GaCdAgSe3 (C2221) by HSE06 => computed Eg^dir 1.35 eV
PdGeTeO6 (P-31c) by HSE06 => computed Eg^dir 3.45 eV
ZnB2O4 (I-4) by HSE06 => computed Eg^dir 7.35 eV
Na4GeO4 (I-42m) by HSE06 => computed Eg^dir 4.76 eV
RbCs2I3 (Immm) by HSEsol => computed Eg^dir 4.83 eV, computed band-gap energy (incl. SOC) 4.48 eV, theoretical density 3.77 g/cm^3, formation energy ΔEcp relative to the most competing phases 3 meV/atom
TcCl2F2 (P-421m) by HSE06 => computed Eg^dir 2.89 eV
CsAuHg (Cmcm) by r2SCAN => computed Eg^dir 1.22 eV
NbMn2SbO8 (Imm2) by PBE => computed Eg^dir 0.58 eV
orthorhombic perovskite InBiO3 (Pna21) by HSE06 => computed Eg^dir 4.31 eV
SrLiAs (Pnma) by HSE06 => computed Eg^dir 1.72 eV
SnPtBr8 (P2) by vdW-DF-cx => computed Eg^dir 1.13 eV
MoMg3O6 (R3) by HSE06 => computed Eg^dir 4.02 eV
InHg2SrTe4 (P222) by r2SCAN => computed Eg^dir 1.17 eV
BaRbI3 (Pnma) by HSE06 => computed Eg^dir 4.97 eV
FeMnCsF6 (Imma) by r²SCAN+U => computed Eg^dir 0.88 eV
BeB2O4 (I-42d) by HSE06 => computed Eg^dir 9.94 eV, theoretical density 3.45 g/cm^3
NbBi2O5Cl (Cm) by HSE06+D3 => computed Eg^dir 4.36 eV, theoretical density 7.54 g/cm^3, formation energy ΔEcp relative to the most competing phases 74 meV/atom
Zn4RbAs3 (P-6m2) by HSE06 => computed Eg^dir 0.37 eV; vs measured: Zn4RbAs3 (P4/mmm): band gap = 0.58 eV (polycrystal, Arrhenius fit of intrinsic resistivity above 595 K)
PaRbSe3 (Pm-3m) by HSE06 => computed Eg^dir 1.60 eV, computed band-gap energy (incl. SOC) 1.27 eV
double perovskite Cs2NaScCl6 (Fm-3m) by HSE06 => computed Eg^dir 5.54 eV
MnRb2F5 (P4/mmm) by HSE06 => computed Eg^dir 4.10 eV, theoretical density 3.39 g/cm^3
YCsSe2 (P63/mmc) by HSE06 => computed Eg^dir 3.52 eV
alpha-Sr3P2O8 by HSE06 => computed Eg^dir 7.70 eV
BaCl2O4 (Pmn21) by HSE06 => computed Eg^dir 6.95 eV